Computed values

crystal, space group, case, observed, method, remark, result
W4SeS7, Cm, "(100) biaxial strain, ε_∥ = -2.4%, ε_⊥ = 0", -, GFN1-xTB (tight binding), doubtful, hole mass (harmonic mean over directions) 0.765 m_e
MoHfS3Te, P3m1, -1% (0001) biaxial strain, -, optB88-vdW, -, density of states within about 0.2 eV of the Fermi level 0.235 states/eV per atom
LaCuOSe, P4/nmm, +3% biaxial strain in the (001) plane, -, DFT-PBEsol, -, static dielectric constant 24.0
InGaN2, Cm, -1% uniaxial strain along [010], -, SevenNet-l3i5 (machine-learned potential), -, "energy relative to the unstrained cell 0.779 meV/atom; uniaxial stress, positive in tension -1.808 GPa"
BN, -, 2D sheet, -, RPBE, -, ionization potential 5.73 eV
Al2GaAs3, P3m1, -, -, DFT-PBE, -, shear modulus (Hill average) 40.12 GPa; Young's modulus (Hill average) 99.90 GPa
NbMo3Te8, P-6m2, -, -, PET-OMat-S (machine-learned potential), doubtful: it includes the strain energy of another functional's geometry, formation energy -0.31 eV per atom
SiSn, Pmma, -, -, GFN1-xTB (tight binding), -, volume 26.9 Å³ per atom
AlGaN2, P3m1, "(0001) biaxial strain, ε_∥ = +1.5%, ε_⊥ = 0", -, PW91, -, calculated smallest direct gap 2.475 eV
PtNiSi2, Pmc21, -0.8% biaxial strain in the (100) plane, -, PET-OMat-S (machine-learned potential), -, volume 13.6 Å³ per atom
RuSrO3, Pnma, -, "saturation moment per atom 0.32 μB (orthorhombic perovskite, single crystal, magnetization)", DFT-PBEsol, -, net magnetic moment 0.38 μB per atom
Al2YbLuO6, P-3m1, -, -, MACE-MPA-0 (machine-learned potential), -, lowest optical phonon at the zone centre (negative if imaginary) 66.51 cm⁻¹
cubic perovskite KPbBr3, Pm-3m, -, -, DFT-PBE, -, formation energy -1.29 eV per atom
AlYN2, R-3m, -, -, DFT-PBEsol, -, lowest optical phonon at the zone centre (negative if imaginary) 168.1 cm⁻¹; mean electronic relative permittivity 8.208; long-wavelength refractive index (mean over directions) 2.865; birefringence (extraordinary less ordinary index) 0.057
Al5GaAs6, Pmm2, "ε_[010] = -1%, uniaxial", -, DFT (LDA), doubtful, mean electron effective mass 0.32 electron masses
CdHgSe2, P-4m2, -, -, PET-OMat-S (machine-learned potential), -, volume 30.4 Å³ per atom
zinc-blende CdSe, F-43m, on the lattice of HgSe, "unstrained CdSe (wurtzite, P63mc): bulk modulus 53 GPa", DFT-r2SCAN, -, bulk modulus 46 GPa
AgGeN, P63mc, -, -, PW91, doubtful: it includes the strain energy of another functional's geometry, formation energy 0.29 eV per atom
InTl2I3, Cmmm, -, -, DFT (LDA), -, hole mass (harmonic mean over directions) 0.264 m_e
CsCl-type AlRu, -, P = 2 GPa, -, DFT (LDA), -, density of states within about 0.2 eV of the Fermi level 0.758 states/eV per atom; mean Fermi velocity 5.776 10⁵ m/s
Na2Si2O5, Ccc2, -, -, DFT-PBE, -, mean electron effective mass 0.51 electron masses
Co3Ti3GeSi2, P-62m, "uniaxial [1-100] strain of +2%, laterally clamped", -, DFT-PBE, -, mean distance to the nearest neighbour 2.429 Å; shortest distance from Ge to its first shell of neighbours 2.421 Å; longest distance from Ge to its first shell of neighbours 2.696 Å
In2B3Sb5, R3m, -, -, PET-OMat-S (machine-learned potential), without LO-TO splitting, highest zone-center phonon frequency 584 cm⁻¹
cubic PbTiO3, Pm-3m, started as Pmmm, "PbTiO3 (P4mm): formation enthalpy -1191 kJ/mol, or -2.468 eV/atom (single crystal, 298 K, Knudsen effusion mass spectrometry with DSC heat capacities)", DFT-PBEsol, -, formation energy -2.35 eV per atom